WON in P21/m
functional: DFT (r2SCAN)
average volume per atom: 10 A^3/atom

As1 Ba2 Cl1 in R-3m
functional: r2SCAN+rVV10
average volume per atom: 36 A^3/atom

Cl1 Li7 N2 in Cmcm
functional: DFT (r2SCAN)
average volume per atom: 11 A^3/atom

ThCoAl in P-62m
functional: DFT (PBE)
average volume per atom: 19 A^3/atom

C6 Li2 Te1 in P-3m1
functional: r2SCAN+rVV10
average volume per atom: 14 A^3/atom

Co3O4 in I-4
functional: r2SCAN+U+rVV10
average volume per atom: 13 A^3/atom
experimental value: Co3O4 (Fd-3m): volume 9.43 Å³/atom (296 K, diffraction)

Ag2 Cl6 U1 in P-3
functional: r2SCAN+rVV10
average volume per atom: 22 A^3/atom

K2PdCl4 (potassium tetrachloropalladate(II)) in P4/mmm
functional: DFT (r2SCAN)
average volume per atom: 29 A^3/atom
experimental value: volume 28.77 Å³/atom (diffraction)

Ba1 Hg1 Te1 in F-43m
functional: DFT (PBE)
average volume per atom: 43 A^3/atom

Mg3CdS4 in Pmmm
functional: r2SCAN+rVV10
average volume per atom: 18 A^3/atom

C2 Cd1 O5 in C2
functional: DFT (r2SCAN)
average volume per atom: 11 A^3/atom

Br4 Mn1 Na2 in Cmmm
functional: r2SCAN+U+rVV10
average volume per atom: 28 A^3/atom

NiCrF6 in R-3
functional: DFT (PBE)
average volume per atom: 12 A^3/atom

Nb1 S2 Ti1 in Pmm2, nonmagnetic calculation
functional: DFT (r2SCAN)
average volume per atom: 15 A^3/atom

Mn3 Rb2 Te4 in Ibam
functional: r2SCAN+rVV10
average volume per atom: 33 A^3/atom

Cs2PbCdF6 in Fm-3m
functional: DFT (PBE)
average volume per atom: 21 A^3/atom

MgFe2TiO6 in R3
functional: r2SCAN+U
average volume per atom: 10 A^3/atom

Be1 Co2 Si1 Sr1 in P4/nmm
functional: DFT (r2SCAN)
average volume per atom: 16 A^3/atom

O3 Ti1 Y1 in R3c
functional: DFT (r2SCAN)
average volume per atom: 12 A^3/atom
experimental value: O3 Ti1 Y1 (Pnma): volume 11.55 Å³/atom (293 K, diffraction)

EuOI (europium oxyiodide) in P4/nmm
functional: DFT (r2SCAN)
average volume per atom: 26 A^3/atom
experimental value: volume 24.41 Å³/atom (diffraction)

Fe2 Mg2 O5 in Cmcm
functional: r2SCAN+rVV10
average volume per atom: 10 A^3/atom

Co3 Si1 Ti2 in P6_3/mmc
functional: DFT (r2SCAN)
average volume per atom: 12 A^3/atom

Cs1 Fe1 Ge1 O4 in P6_3
functional: DFT (r2SCAN)
average volume per atom: 18 A^3/atom

In2 Pd1 Rh1 in Fm-3m
functional: DFT (r2SCAN)
average volume per atom: 17 A^3/atom